rhombohedral LaFeO3 (R-3c) by DFT (r2SCAN) → lattice parameter along the a axis 5.611 Å, c lattice constant 13.44 Å, density ρ 6.600 g/cm^3, ⟨d_NN⟩ 2.088 Å, minimum first-shell distance around Fe 2.011 Å, maximum distance from Fe to its first-shell neighbors 2.011 Å [measured: LaFeO3 (orthorhombic perovskite, Pbnm setting, Pnma): density 6.656 g/cm³ (X-ray density)]
TaMoNiAl (F-43m) by DFT (r2SCAN) → lattice parameter along the a axis 6.166 Å, density ρ 10.27 g/cm^3, ⟨d_NN⟩ 2.670 Å
BiSeBr (P63mc) by HSE06+D3 → lattice parameter along the a axis 4.134 Å, c lattice constant 13.11 Å, density ρ 6.297 g/cm^3, ⟨d_NN⟩ 2.905 Å, minimum first-shell distance around Bi 2.830 Å, maximum distance from Bi to its first-shell neighbors 3.055 Å [measured: BiSeBr (Pnma): density 6.94 g/cm³ (298 K, X-ray)]
SrGeNb2O8 (C2/m), -2% biaxial strain in the (001) plane by hybrid DFT (HSE06) → lattice parameter along the a axis 8.702 Å, unit cell dimension b 5.660 Å, c lattice constant 7.256 Å, density ρ 4.406 g/cm^3, ⟨d_NN⟩ 1.885 Å, minimum first-shell distance around Ge 1.839 Å
Mo3SnS7Te (P3m1), +1% uniaxial strain along [1-100] by r2SCAN+D3(BJ) → lattice parameter along the a axis 3.340 Å, c lattice constant 24.93 Å, density ρ 5.264 g/cm^3, ⟨d_NN⟩ 2.477 Å, minimum first-shell distance around Te 2.702 Å, maximum distance from Te to its first-shell neighbors 2.710 Å
Al2BAs3 (P3m1), ε_[0001] = +1%, uniaxial by DFT (r2SCAN) → lattice parameter along the a axis 3.806 Å, c lattice constant 9.575 Å, density ρ 4.004 g/cm^3, ⟨d_NN⟩ 2.274 Å, minimum first-shell distance around B 2.088 Å, maximum distance from B to its first-shell neighbors 2.296 Å
Sr2Li2HfSe5 (C2/m) by hybrid DFT (HSE06) → lattice parameter along the a axis 13.75 Å, unit cell dimension b 4.054 Å, c lattice constant 10.20 Å, density ρ 5.169 g/cm^3, ⟨d_NN⟩ 2.659 Å, angle between the a and c axes of the conventional cell 120.5 deg
ordered HfSe1.5Te0.5 (Cm), at 2 GPa by r2SCAN+D3(BJ) → lattice parameter along the a axis 13.99 Å, unit cell dimension b 3.765 Å, c lattice constant 6.516 Å, density ρ 7.888 g/cm^3, ⟨d_NN⟩ 2.683 Å, minimum first-shell distance around Se 2.638 Å
Ga2S3 (Cmc21) by r2SCAN+D3(BJ) → lattice parameter along the a axis 3.629 Å, unit cell dimension b 18.57 Å, c lattice constant 5.923 Å, density ρ 3.921 g/cm^3, ⟨d_NN⟩ 2.284 Å, S–neighbour distance averaged over the 3 closest atoms 2.377 Å [measured: Ga2S3 (monoclinic, wurtzite superstructure, Cc): density 3.77 g/cm³]
VFeSb (F-43m) by DFT (r2SCAN) → lattice parameter along the a axis 5.752 Å, density ρ 7.977 g/cm^3, ⟨d_NN⟩ 2.491 Å, V–neighbour distance averaged over the 4 closest atoms 2.491 Å [measured: a = 5.823 Å (MgAgAs type (half-Heusler))]
Sr2SnF8 (C2/m) by hybrid DFT (HSE06) → lattice parameter along the a axis 10.19 Å, unit cell dimension b 7.713 Å, c lattice constant 4.747 Å, density ρ 4.199 g/cm^3, ⟨d_NN⟩ 2.123 Å, angle between the a and c axes of the conventional cell 109.1 deg
HfSnS2Se2 (Cm) by r2SCAN+D3(BJ) → lattice parameter along the a axis 13.73 Å, unit cell dimension b 3.707 Å, c lattice constant 6.517 Å, density ρ 5.851 g/cm^3, ⟨d_NN⟩ 2.578 Å, angle between the a and c axes of the conventional cell 117.3 deg
ordered Mg0.25Zn0.75O (Cmmm) by DFT (r2SCAN) → lattice parameter along the a axis 6.019 Å, unit cell dimension b 8.513 Å, c lattice constant 3.016 Å, density ρ 6.113 g/cm^3, ⟨d_NN⟩ 2.119 Å
ordered CuIn0.5Al0.5S2 (I-42m) by hybrid DFT (HSE06) → lattice parameter along the a axis 5.426 Å, c lattice constant 10.87 Å, density ρ 4.123 g/cm^3, ⟨d_NN⟩ 2.311 Å, minimum first-shell distance around S 2.269 Å, maximum distance from S to its first-shell neighbors 2.479 Å
ZnGa2SnN4 (Pmm2) by DFT (r2SCAN) → lattice parameter along the a axis 3.285 Å, unit cell dimension b 6.556 Å, c lattice constant 4.643 Å, density ρ 6.303 g/cm^3, ⟨d_NN⟩ 1.967 Å
Zr3ScAg4 (I4mm) by DFT (r2SCAN) → lattice parameter along the a axis 4.908 Å, c lattice constant 13.26 Å, density ρ 7.798 g/cm^3, ⟨d_NN⟩ 2.905 Å
ordered Al0.25In0.75Se2 (Cm) by r2SCAN+D3(BJ) → lattice parameter along the a axis 22.47 Å, unit cell dimension b 3.835 Å, c lattice constant 7.155 Å, density ρ 5.511 g/cm^3, ⟨d_NN⟩ 2.515 Å, angle between the a and c axes of the conventional cell 101.3 deg
ordered In0.2Al0.8P0.2As0.8 (R3m) by DFT (r2SCAN) → lattice parameter along the a axis 4.042 Å, c lattice constant 49.63 Å, density ρ 3.927 g/cm^3, ⟨d_NN⟩ 2.447 Å, minimum first-shell distance around Al 2.375 Å, maximum distance from Al to its first-shell neighbors 2.470 Å
ordered In0.6Ga0.2Al0.2P (Cm) by DFT (r2SCAN) → lattice parameter along the a axis 13.44 Å, unit cell dimension b 4.041 Å, c lattice constant 9.922 Å, density ρ 4.220 g/cm^3, ⟨d_NN⟩ 2.421 Å, angle between the a and c axes of the conventional cell 119.5 deg
Ca3S2Te (P-3m1), (0001) in-plane biaxial strain of -0.75% by DFT (r2SCAN) → lattice parameter along the a axis 4.153 Å, c lattice constant 10.38 Å, density ρ 3.341 g/cm^3, ⟨d_NN⟩ 2.923 Å, minimum first-shell distance around Te 3.102 Å, maximum distance from Te to its first-shell neighbors 3.102 Å
B2 MnRh by DFT (r2SCAN) → lattice parameter along the a axis 3.022 Å, density ρ 9.493 g/cm^3, ⟨d_NN⟩ 2.617 Å, minimum first-shell distance around Mn 2.617 Å, maximum distance from Mn to its first-shell neighbors 2.617 Å [measured: a = 3.051 Å (CsCl type (B2), X-ray diffraction)]
GaBr2I (P63/mmc), (11-20) in-plane biaxial strain of -1.5% by DFT (r2SCAN) → lattice parameter along the a axis 4.675 Å, c lattice constant 16.98 Å, density ρ 3.590 g/cm^3, ⟨d_NN⟩ 2.822 Å, minimum first-shell distance around Ga 3.123 Å, maximum distance from Ga to its first-shell neighbors 3.136 Å
α-Zr2N2S by DFT (r2SCAN) → lattice parameter along the a axis 3.619 Å, c lattice constant 6.438 Å, density ρ 5.515 g/cm^3, ⟨d_NN⟩ 2.275 Å, minimum first-shell distance around Zr 2.137 Å, maximum distance from Zr to its first-shell neighbors 2.179 Å [measured: a = 3.605, c = 6.421 Å (powder, diffraction)]
In3N2 (C2/m) by rVV10 → lattice parameter along the a axis 5.971 Å, unit cell dimension b 3.450 Å, c lattice constant 8.153 Å, density ρ 7.594 g/cm^3, ⟨d_NN⟩ 2.409 Å, In–neighbour distance averaged over the 3 closest atoms 2.410 Å
BaYCu2Ge2 (P-3m1) by DFT (r2SCAN) → lattice parameter along the a axis 4.347 Å, c lattice constant 8.129 Å, density ρ 6.223 g/cm^3, ⟨d_NN⟩ 2.745 Å
Cd2Pd3Si (R-3m) by DFT (r2SCAN) → lattice parameter along the a axis 5.517 Å, c lattice constant 11.23 Å, density ρ 9.625 g/cm^3, ⟨d_NN⟩ 2.567 Å, Cd–neighbour distance averaged over the 16 closest atoms 3.093 Å
orthorhombic KCN (Pmmn) by DFT (r2SCAN) → lattice parameter along the a axis 4.200 Å, unit cell dimension b 6.082 Å, c lattice constant 5.302 Å, density ρ 1.597 g/cm^3, ⟨d_NN⟩ 1.729 Å [measured: a = 4.192 Å (5 K, neutron powder diffraction, on the paper's own axes); KCN (Fm-3m): density 1520 kg/m³ (289 K)]
Pt5Ga (P-1) by DFT (r2SCAN) → lattice parameter along the a axis 3.973 Å, unit cell dimension b 4.778 Å, c lattice constant 5.525 Å, density ρ 19.16 g/cm^3, ⟨d_NN⟩ 2.717 Å, Ga–neighbour distance averaged over the 12 closest atoms 2.762 Å
ZrGeS3Se (Cmc21) by r2SCAN+D3(BJ) → lattice parameter along the a axis 3.624 Å, unit cell dimension b 14.29 Å, c lattice constant 10.36 Å, density ρ 4.197 g/cm^3, ⟨d_NN⟩ 2.317 Å, Ge–neighbour distance averaged over the 3 closest atoms 2.382 Å
HfTiAu2 (P4mm) by DFT (r2SCAN) → lattice parameter along the a axis 3.415 Å, c lattice constant 6.197 Å, density ρ 14.25 g/cm^3, ⟨d_NN⟩ 2.788 Å, minimum first-shell distance around Hf 2.828 Å, maximum distance from Hf to its first-shell neighbors 3.415 Å
ordered Ba0.5Sr0.5O2 (Cmmm), (100) in-plane biaxial strain of -1% by DFT (r2SCAN) → lattice parameter along the a axis 5.250 Å, unit cell dimension b 6.695 Å, c lattice constant 5.169 Å, density ρ 5.281 g/cm^3, ⟨d_NN⟩ 1.857 Å, minimum first-shell distance around Sr 2.603 Å
2H-Ag, (11-20) in-plane biaxial strain of -2% by DFT (r2SCAN) (remark: doubtful: the k-mesh, or the interpolation on it, may be too coarse) → lattice parameter along the a axis 2.863 Å, c lattice constant 4.700 Å [measured: unstrained Ag (P63/mmc): a = 2.93, c = 4.79 Å (diffraction)]